Simulation summary

Task: estimate the DFT-HSE06 result for Cu2Sb-type MnAlGe [P4/nmm] (-1% biaxial strain in the (110) plane).
Answer: theoretical band gap Eg 0.00 eV
In the lab, unstrained MnAlGe (P4/nmm) shows a band gap of 0 eV (metallic, no gap).